DFT results

[DFT (PBEsol)] monoclinic TaNbO5 (P2_1/m), at 8 GPa: lattice constant a = 3.855 Å, lattice constant b = 3.782 Å, lattice constant c = 12.78 Å, density = 6.304 g/cm³, mean distance to the nearest neighbour = 1.872 Å, shortest distance from Nb to its first shell of neighbours = 1.794 Å
[DFT (PBEsol)] NbMoS4, isolated sheet, uniaxial strain of +0.75% in the sheet plane, transverse to the shortest primitive vector: lattice constant a = 3.227 Å, lattice constant b = 5.646 Å, mean distance to the nearest neighbour = 2.412 Å, height between the outermost atoms = 3.112 Å, shortest distance from S to its first shell of neighbours = 2.407 Å, longest distance from S to its first shell of neighbours = 2.461 Å
[DFT (PBEsol)] tetragonal perovskite lead titanium oxide, -1.5% strain applied along the [001] axis: lattice constant a = 3.874 Å, density = 7.995 g/cm³, mean distance to the nearest neighbour = 1.995 Å, longest distance from O to its first shell of neighbours = 1.968 Å, mean transverse strain = 0.318 %; vs lab value: unstrained PbTiO3 (P4mm): density 7.9 g/cm³ (single crystal); unstrained PbTiO3 (P4mm): a = 3.899, c = 4.15 Å (298 K, diffraction)
[DFT (PBEsol)] schreibersite (triiron phosphide): lattice constant a = 8.897 Å, lattice constant c = 4.314 Å, density = 7.723 g/cm³, mean distance to the nearest neighbour = 2.230 Å, shortest distance from Fe to its first shell of neighbours = 2.211 Å, longest distance from Fe to its first shell of neighbours = 2.877 Å; vs lab value: a = 9.11, c = 4.46 Å (Fe3P type), density 7.21 g/cm³ (X-ray)
[DFT (PBE)] orthorhombic Ba2Ru2N3F3 (Fmm2), +0.8% strain applied along the [100] axis: lattice constant a = 7.818 Å, lattice constant b = 13.80 Å, lattice constant c = 7.257 Å, density = 4.883 g/cm³, mean distance to the nearest neighbour = 2.229 Å, shortest distance from Ru to its first shell of neighbours = 1.742 Å
[DFT (PBE)] monoclinic Ge3Sn3N8 (Pm), +2% strain applied along the [001] axis: lattice constant a = 8.474 Å, lattice constant b = 3.282 Å, lattice constant c = 8.710 Å, density = 5.439 g/cm³, mean distance to the nearest neighbour = 1.917 Å, shortest distance from N to its first shell of neighbours = 1.861 Å
[rev-vdW-DF2] TiMo3Se3Te5 (P3m1): lattice constant a = 3.488 Å, lattice constant c = 27.06 Å, density = 7.053 g/cm³, mean distance to the nearest neighbour = 2.646 Å, shortest distance from Mo to its first shell of neighbours = 2.566 Å, longest distance from Mo to its first shell of neighbours = 2.737 Å
[DFT (PBEsol)] orthorhombic HfZr2Ni3Al3 (Amm2), (001) in-plane biaxial strain of +2.25%: lattice constant a = 3.518 Å, lattice constant b = 12.07 Å, lattice constant c = 6.711 Å, density = 7.200 g/cm³, mean distance to the nearest neighbour = 2.553 Å, shortest distance from Al to its first shell of neighbours = 2.433 Å
[PBE+U] KNiBO3 (P212121): lattice constant a = 6.869 Å, lattice constant b = 6.879 Å, lattice constant c = 6.883 Å
[DFT (PBE)] tetragonal HfTi2N3 (I4/mmm), (001) in-plane biaxial strain of +2.25%: lattice constant a = 3.161 Å, lattice constant c = 13.00 Å, density = 8.087 g/cm³, mean distance to the nearest neighbour = 2.103 Å, shortest distance from Hf to its first shell of neighbours = 2.190 Å, longest distance from Hf to its first shell of neighbours = 2.235 Å
[r2SCAN meta-GGA] hexagonal Ti2MoAlC2 (P6_3mc): lattice constant a = 3.043 Å, lattice constant c = 18.53 Å, density = 5.424 g/cm³, mean distance to the nearest neighbour = 2.217 Å, shortest distance from C to its first shell of neighbours = 2.074 Å, longest distance from C to its first shell of neighbours = 2.198 Å
[DFT (PBE)] orthorhombic ZrVW (Imma), (001) in-plane biaxial strain of -1%: lattice constant a = 5.249 Å, lattice constant b = 5.272 Å, lattice constant c = 7.577 Å, density = 10.33 g/cm³, mean distance to the nearest neighbour = 2.782 Å, shortest distance from V to its first shell of neighbours = 2.636 Å
[DFT (PBEsol)] orthorhombic Mn4Fe4CO (Pmmm): lattice constant a = 3.756 Å, lattice constant b = 3.798 Å, lattice constant c = 7.539 Å, density = 7.275 g/cm³, mean distance to the nearest neighbour = 2.031 Å
[DFT (PBE)] t-zirconium oxide: lattice constant a = 3.623 Å, lattice constant c = 5.280 Å, density = 5.905 g/cm³, mean distance to the nearest neighbour = 2.080 Å, shortest distance from O to its first shell of neighbours = 2.080 Å, longest distance from O to its first shell of neighbours = 2.080 Å; vs lab value: a = 3.599, c = 5.159 Å (powder X-ray diffraction), density 6.1 g/cm³ (tetragonal)
[DFT (PBE)] rhombohedral CoNiTi2O6 (R3): lattice constant a = 5.076 Å, lattice constant c = 13.89 Å, density = 4.972 g/cm³, mean distance to the nearest neighbour = 1.919 Å
[DFT (PBEsol)] monoclinic NbMo3As4 (Pm), (001) in-plane biaxial strain of +0.5%: lattice constant a = 6.017 Å, lattice constant b = 3.395 Å, lattice constant c = 6.399 Å, density = 8.645 g/cm³, mean distance to the nearest neighbour = 2.532 Å, shortest distance from As to its first shell of neighbours = 2.502 Å
[DFT (PBE)] orthorhombic LMP (Pnma), (001) in-plane biaxial strain of -1.2%: lattice constant a = 10.41 Å, lattice constant b = 6.078 Å, lattice constant c = 4.811 Å, density = 3.423 g/cm³, mean distance to the nearest neighbour = 1.715 Å, shortest distance from P to its first shell of neighbours = 1.537 Å; vs lab value: LiMnPO4 (Pnma): a = 10.419, b = 6.088, c = 4.73 Å (150 K, four-circle X-ray diffraction, on the paper's own axes); unstrained LiMnPO4 (lithiophilite, Pnma): density 3.34 g/cm³
[PBE+U] EuPd2Si (Pnma): lattice constant a = 7.628 Å, lattice constant b = 6.952 Å, lattice constant c = 5.769 Å
[DFT (PBE)] gamma-Si3N4 (Fd-3m): lattice constant a = 7.810 Å, density = 3.912 g/cm³, mean distance to the nearest neighbour = 1.822 Å, shortest distance from N to its first shell of neighbours = 1.792 Å, longest distance from N to its first shell of neighbours = 1.896 Å; vs lab value: a = 7.738 Å (γ, spinel), density 4 g/cm³ (γ)
[PBE+D3(BJ)] monoclinic HfPtS2Se2 (P2/m): lattice constant a = 5.889 Å, lattice constant b = 3.664 Å, lattice constant c = 5.973 Å, density = 7.711 g/cm³, mean distance to the nearest neighbour = 2.489 Å, β of the conventional cell = 95.60 °
[DFT (PBEsol)] rhombohedral Ag2Ge2O3 (R-3m), at 6 GPa: lattice constant a = 5.459 Å, lattice constant c = 10.88 Å, density = 7.254 g/cm³, mean distance to the nearest neighbour = 2.054 Å, shortest distance from Ag to its first shell of neighbours = 2.403 Å, longest distance from Ag to its first shell of neighbours = 2.730 Å
[DFT-LDA] FeCoO4, isolated sheet: lattice constant a = 2.752 Å, lattice constant b = 4.768 Å, mean distance to the nearest neighbour = 1.837 Å, height between the outermost atoms = 1.885 Å, shortest distance from O to its first shell of neighbours = 1.829 Å, longest distance from O to its first shell of neighbours = 1.848 Å
[DFT (PBEsol)] orthorhombic Sr2ZrHfO6 (Amm2), relaxed from orthorhombic Amm2: lattice constant a = 8.225 Å, lattice constant b = 5.812 Å, lattice constant c = 5.863 Å, density = 6.410 g/cm³, mean distance to the nearest neighbour = 2.152 Å, shortest distance from Zr to another atom = 2.025 Å
[DFT (PBEsol)] orthorhombic magnesium silicon nitride: lattice constant a = 5.277 Å, lattice constant b = 6.470 Å, lattice constant c = 4.994 Å, density = 3.132 g/cm³, mean distance to the nearest neighbour = 1.827 Å, shortest distance from Si to its first shell of neighbours = 1.738 Å; vs lab value: a = 5.282, b = 6.459, c = 4.986 Å (293 K, powder XRD, on the paper's own axes), density 3.12 g/cm³ (X-ray density, X-ray powder diffraction)